Simulation summary

Crystal  Space group  Case  Functional  Calculated band gap [eV]  experimental value
GaInO₇Zn₄  P6₃/mmc, no. 194  biaxially strained by +1.2% in the (0001) plane  DFT-HSE06  2.76  GaInO7Zn4 (amorphous): optical gap 2.85 eV (298 K, nominal target composition, film Zn content differs, Tauc plot)
ordered Sn₀.₂₅Si₀.₂₅Ge₀.₅  P3m1, no. 156  at 6 GPa  DFT (LDA)  0.00  -
ScVO₄ (scandium orthovanadate)  P2/c, no. 13  -  HSE12s  3.75  ScVO4 (I41/amd): optical gap 3.49 eV (77 K, lowest band of the luminescence excitation spectrum)
Nb₆TaTi  Amm2, no. 38  -  DFT-HSE06  0.00  -
AuBa₂N  R3m, no. 160  -  DFT-HSE06  1.47  -
AsPRu  Pmn2₁, no. 31  biaxially strained by +2% in the (001) plane  DFT-HSE06  0.92  unstrained AsPRu (phase not stated): optical gap 0.8 eV (298 K, approximate, sintered powder, diffuse reflectance)
β-cuprous iodide  P3̄m1, no. 164  -  rVV10  1.34  CuI (F-43m): band gap 3.1 eV (approximate value)
AuCdI3  C2/m  -  optB86b-vdW  0.97  -
La₄O  Pm3̄m, no. 221  -  HSEsol  0.00  -
Co₃MgNiSc  R3m, no. 160  -  vdW-DF2  0.00  -
AlPd₂Y  R3̄m, no. 166  -  HSEsol  0.00  -
rhombohedral aluminium carbide  -  +1% uniaxial deformation along [112̄0]  DFT-HSE06  2.06  unstrained Al4C3 (R-3m): band gap 2.0 eV (approximate value)
Cu₂InY₂  Immm, no. 71  -  HISS  0.00  -
NiS₂ (nickel disulphide)  Pa3̄, no. 205  in the unit cell of AgS₂  LAK  0.53  unstrained NiS2 (cubic pyrite, Pa-3): band gap 0.3 eV (300 K, optical studies)
Al₂RhRu₂Ti  Cmmm, no. 65  -  DFT-HSE06  0.00  -
MnPb  P2₁3, no. 198  -  MS1  0.00  -